r2SCAN meta-GGA predicts that a (100)-oriented tetragonal Cs2IrFCl5 surface [I4mm] (film 10.7 angstroms in thickness) has a VBM depth below vacuum of 6.14 eV.
r2SCAN meta-GGA predicts that a (001)-oriented scheelite-type SrCrO4 surface (film 9.2 angstroms in thickness) has a VBM depth below vacuum of 7.30 eV.
r2SCAN meta-GGA gives a (110)-oriented rutile TiO2 surface (film 9.8 angstroms in thickness) a VBM depth below vacuum of 7.72 eV. As measured, it has an ionisation energy of 8.2 eV ((110) face).
HSE06 hybrid DFT gives a (11-20)-oriented trigonal In2GaPSb2 surface [P3m1] (film 8.7 angstroms in thickness) a VBM depth below vacuum of 5.10 eV.